Computed values

Within HSE06+D3(BJ), a sheet of TiSTe (space group R3̄m) (2L) is found to have a density of states within about 0.2 eV of the Fermi energy of 0.286 states/eV per atom.
Within DFT-HSE06, Ni₃Te₂Se₄ (space group C2/m) (remark: doubtful: it includes the strain energy of another functional's geometry) is found to have a formation energy of -0.2 eV/atom.
Within DFT-HSE06, La₂RuAlO₆(112̄0) surface (space group R3̄) (film thickness 5.5 Å) is found to have an electron affinity χ of 2.8 eV.
Cl substituting for Br (site 2 of 2) in CaHBr2 (space group P-1) (1 in 16) was studied in DFT-HSE06, where its computed largest energy gap near the Fermi level equals 6.441 eV and its computed highest occupied to lowest unoccupied eigenvalue gap equals 6.441 eV.
Mg substituting for Ca in BaCaPt2Ga2 (space group P-3m1) (1 in 4) was studied in DFT-HSE06, where its ΔE_sub equals 0.3 eV.
BaPt₂Al₂(100) surface (space group P4/nmm) (film thickness 4.4 Å) was studied in DFT-HSE06, where its E_vac − E_F equals 3.0 eV.
Within DFT-PBEsol, Si₄C(112̄0) surface (space group R3̄m) (film thickness 7.0 Å) is found to have a surface energy per unit area of 1.0 J m⁻².
A Bi-on-Ge substitution (Bi_Ge) (site 2 of 3) in IrGe₄ (space group P3₁21) (1 in every 24 substituted) was studied in optB88-vdW, where its density of states within about 0.4 eV of the Fermi energy equals 0.216 states/eV per atom.
Within DFT-r2SCAN, Mn substituting for Cr in CrTaC2 (space group R-3m) (14.3% Mn) is found to have a density of states within about 0.4 eV of the Fermi energy of 0.334 states/eV per atom, a spin polarization around the Fermi energy of 22.49 %, a net spin magnetic moment per cell of 15.85 μ_B and a largest atomic spin magnetic moment of 2.718 μ_B.
A Ge-on-Si substitution (Ge_Si) in SrIrSi (space group P2₁3) (1 in every 8 substituted) was studied in DFT (LDA), where its density of states within about 0.4 eV of the Fermi energy equals 0.593 states/eV per atom.
Within DFT-r2SCAN, a Zn-on-In substitution (Zn_In) in silver indium telluride (AgInTe₂) (space group Pna2₁) (1 in every 8 substituted) is found to have a computed largest energy gap near the Fermi level of 0.693 eV and a computed highest occupied to lowest unoccupied eigenvalue gap of 0.000 eV. In the lab, undoped AgInTe2 (I-42d) shows a band gap of 0.96 eV.
BaRh₂Zn(112̄0) surface (space group R3̄m) (film thickness 11.1 Å) was studied in DFT-HSE06, where its E_vac − E_F equals 3.2 eV.
An Al-on-Ga substitution (Al_Ga) (12-fold site) in AgGa₆ (space group P4/mmm) (1 in every 24 substituted) was studied in vdW-DF3-opt2, where its density of states within about 0.4 eV of the Fermi energy equals 0.370 states/eV per atom.
A Ge-on-P substitution (Ge_P) (site 1 of 2) in Ga₆P₅As (space group P31m) (1 in every 15 substituted) was studied in DFT-r2SCAN, where its cell parameter a equals 6.711 Å, its unit cell dimension c equals 6.392 Å, its average distance from the impurity site to the 4 nearest atoms equals 2.400 Å and its relative change in volume per atom equals 0.681 %.
A sheet of MgAu₂F₈ (space group C2/m) (1-layer slab) was studied in DFT (LDA), where its electron affinity χ equals 6.3 eV.
Au₂AsPO₈ (space group C2) was studied in DFT-r2SCAN (remark: doubtful), where its m_e* equals 2.92 m_0.
Within DFT-r2SCAN, a neutral Na vacancy (14-fold site) in Na5Co2S4Br (space group I4mm) (36-atom cell) (remark: doubtful) is found to have a net spin magnetic moment per cell of 0.320 μ_B and a largest atomic spin magnetic moment of 2.352 μ_B.
Within vdW-DF3-opt1, TiMo₁₁(010) surface (space group Cmmm) (film thickness 19.9 Å) (remark: doubtful: it includes the strain energy of another functional's geometry) is found to have a surface energy per unit area of 3.1 J m⁻².
Within DFT (LDA), La₄RuIr (space group Cmmm) (remark: doubtful: it includes the strain energy of another functional's geometry) is found to have a formation energy of -0.3 eV/atom.
A Cd-on-Sn substitution (Cd_Sn) in Sc₆PtSn₂ (space group P31m) (1 in every 12 substituted) was studied in DFT-r2SCAN, where its density of states within about 0.4 eV of the Fermi energy equals 1.131 states/eV per atom.
W substituting for Mo (next to 6 Al and 8 Mo) in Mo4Al3 (space group I4/mmm) (1 in 20) was studied in DFT (LDA) (remark: doubtful: it includes the strain energy of another functional's geometry), where its ΔE_sub equals 0.2 eV.
P substituting for Te in Ag2SnSe2Te (space group Cm) (1 in 6) was studied in r²SCAN+D3(BJ)-ATM+SOC (remark: doubtful: it includes the strain energy of another functional's geometry), where its ΔE_sub equals 0.7 eV.
YZrAs (space group P4/nmm) was studied in PET-OMAD-S (machine-learned potential), where its elastic modulus C44 equals 58.10 GPa, its isotropic Poisson ratio (VRH) equals 0.257, its longitudinal sound velocity v_l (polycrystalline) equals 4.984 km/s, its polycrystalline transverse sound velocity equals 2.852 km/s and its Debye temperature from elastic constants equals 338.9 K.
A neutral Ca antisite on the Sr site (Ca_Sr) (14-fold site) in Sr₄CaAl₉ (space group R3̄m) (relative to the pure elements, supercell of 28 atoms) was studied in DFT-PBEsol, where its defect formation energy equals -0.1 eV.
Within DFT-r2SCAN, Ge₄Sb₂Te₅Se (space group Pm) (remark: doubtful: it includes the strain energy of another functional's geometry) is found to have a formation energy of 0.0 eV/atom.
A neutral Pt vacancy in CoPtNiSi6 (space group P3m1) (36-atom cell, from the pure elements) was studied in MS-PBEl, where its defect formation energy equals 3.2 eV.
Within MACE-MPA-0 (machine-learned potential), Cr₂Co₅Ir (space group I4/mmm) is found to have an incompressibility of 208 GPa.
Within rSCAN, a neutral Rh antisite on the Hf site (Rh_Hf) in HfRhP (space group P31m) (periodic cell with 27 atoms) is found to have a density of states within about 0.4 eV of the Fermi energy of 0.491 states/eV per atom.
Ti₃Ag₂ (space group I4/mmm) was studied in DFT-HSE06, where its density of states within about 0.4 eV of the Fermi energy equals 0.759 states/eV per atom.
The (100) surface of TlCuBiCl6 (space group C2) (3.5 Å film) was studied in PET-OMat-S (machine-learned potential), where its surface energy per unit area equals 0.1 J m⁻².
An In-on-Zn substitution (In_Zn) (site 5 of 5) in CdZn₅S₂Se₄ (space group P1) (1 in every 10 substituted) was studied in PET-OMat-S (machine-learned potential), where its ΔE_sub equals 1.0 eV.
Within revTPSS, a neutral Mg self-interstitial (Mgᵢ) in KNaMg₂P₂ (space group P4mm) (periodic cell with 24 atoms) is found to have a computed largest energy gap near the Fermi level of 0.779 eV and a computed highest occupied to lowest unoccupied eigenvalue gap of 0.000 eV.